{"compound": "rhombohedral rubidium iridium selenide (RbIrSe₂)", "space_group": "R3̄m", "method": "HSE06", "volume per atom [Å³ per atom]": 24}
{"compound": "trigonal strontium rhodium antimonide (SrRh₂Sb₂)", "space_group": "P3₂21", "method": "r2SCAN", "volume per atom [Å³ per atom]": 25}
{"compound": "Sn3Si6C", "space_group": "Imm2", "method": "HSE06", "volume per atom [Å³ per atom]": 22}
{"compound": "trigonal BaSi2", "space_group": "P-3m1", "system": "at 4 GPa", "measured": "BaSi2 (P-3m1) at ambient pressure: volume = 25.20 Å³/atom (diffraction)", "method": "MS2", "volume per atom [Å³ per atom]": 24}
{"compound": "tetragonal rhodium silicide (RhSi₂)", "space_group": "I4/mcm", "method": "HSE06", "volume per atom [Å³ per atom]": 14}
{"compound": "TiAg", "space_group": "Pmma", "system": "+2.4% biaxial strain in the (010) plane", "measured": "unstrained TiAg (P4/mmm): volume = 17.17 Å³/atom (diffraction)", "method": "r2SCAN", "volume per atom [Å³ per atom]": 18}
{"compound": "monoclinic copper bismuth oxide (CuBiO₂)", "space_group": "C2/m", "method": "OFR2", "volume per atom [Å³ per atom]": 17}
{"compound": "tetragonal In₂SbSe", "space_group": "P4/mmm", "method": "r2SCAN", "volume per atom [Å³ per atom]": 27}
{"compound": "tetragonal thorium nitride bromide", "space_group": "P4/nmm", "method": "rVV10+U", "volume per atom [Å³ per atom]": 22}
{"compound": "orthorhombic Ti₃Ge₄Si₂", "space_group": "C222", "method": "PET-MAD-S 1.6 (machine-learned potential)", "volume per atom [Å³ per atom]": 15}
{"compound": "orthorhombic Ca-Ag-Au-Ga compound Ca₂AgAu₅Ga₄", "space_group": "Immm", "method": "r²SCAN+SOC", "volume per atom [Å³ per atom]": 19}
{"compound": "tetragonal sodium yttrium gallium sulfide (Na₂YGaS₄)", "space_group": "I4̄", "method": "PBEsol", "remark": "doubtful: it relaxed to a cell whose proportions differ from the given one's by over 8%", "volume per atom [Å³ per atom]": 25}
{"compound": "CaNi3Al2", "space_group": "P6/mmm", "method": "r2SCAN", "volume per atom [Å³ per atom]": 15}
{"compound": "orthorhombic Al₂Ga₂Sb₃P", "space_group": "Cmm2", "method": "r2SCAN", "volume per atom [Å³ per atom]": 27}
{"compound": "tetragonal KRbRuSe₂Cl₄", "space_group": "I4̄m2", "method": "r²SCAN+D3(BJ)", "volume per atom [Å³ per atom]": 26}
{"compound": "tetragonal zirconium titanium nitride (ZrTi₅N₆)", "space_group": "P4/mmm", "method": "PET-OMat-S (machine-learned potential)", "volume per atom [Å³ per atom]": 10}
{"compound": "orthorhombic tantalum niobium antimonide (TaNbSb₂)", "space_group": "Pmm2", "method": "r2SCAN", "volume per atom [Å³ per atom]": 21}
{"compound": "Cs2K2Mg4SbAs3", "space_group": "I4mm", "system": "-1.5% biaxial strain in the (001) plane", "method": "PBEsol", "volume per atom [Å³ per atom]": 30}
{"compound": "monoclinic gallium aluminum oxide (Ga₂Al₃O₈)", "space_group": "C2/m", "system": "-2% biaxial strain in the (010) plane", "method": "r2SCAN", "volume per atom [Å³ per atom]": 9}
{"compound": "triclinic Bi₂Sb₄O₈Se", "space_group": "P1̄", "method": "HSE06", "volume per atom [Å³ per atom]": 22}
{"compound": "hexagonal scandium(II) oxide", "space_group": "P6₃/mmc", "method": "optB86b-vdW", "volume per atom [Å³ per atom]": 11}
{"compound": "orthorhombic Pd-Pt-Ag compound PdPt₅Ag₂", "space_group": "Immm", "system": "-1.6% uniaxial strain along [001]", "method": "PET-OMat-S (machine-learned potential)", "volume per atom [Å³ per atom]": 16}
{"compound": "Lu5ScBi3Te3", "space_group": "Cm", "method": "HSE06", "volume per atom [Å³ per atom]": 28}
{"compound": "trigonal cadmium zinc telluride (Cd₃ZnTe₄)", "space_group": "P3m1", "method": "PBEsol", "volume per atom [Å³ per atom]": 33}
{"compound": "tetragonal Au₂ZnSiTe₄", "space_group": "I4̄", "method": "optPBE-vdW", "volume per atom [Å³ per atom]": 31}
{"compound": "Ca2TeF2", "space_group": "I4/mmm", "method": "PBEsol", "volume per atom [Å³ per atom]": 19}
{"compound": "rhombohedral ScZnAsO", "space_group": "R3̄m", "method": "r²SCAN+D3(BJ)", "volume per atom [Å³ per atom]": 15}
{"compound": "hexagonal tin silicide (SnSi₃)", "space_group": "P6̄m2", "method": "rMS-RPBEl", "volume per atom [Å³ per atom]": 24}
{"compound": "tetragonal Ag₂ZnGeS₄", "space_group": "I4̄2m", "method": "LDA", "volume per atom [Å³ per atom]": 20}
{"compound": "beta-MoB", "space_group": "Cmcm", "measured": "MoB (I41/amd): volume = 10.23 Å³/atom (diffraction)", "method": "PBEsol", "volume per atom [Å³ per atom]": 10}
{"compound": "Sr2AuO4", "space_group": "I4/mmm", "method": "PBEsol", "volume per atom [Å³ per atom]": 15}
{"compound": "tetragonal yttrium gallium aluminum nitride (Y₃GaAlN₅)", "space_group": "I4mm", "method": "MS-B86bl", "volume per atom [Å³ per atom]": 13}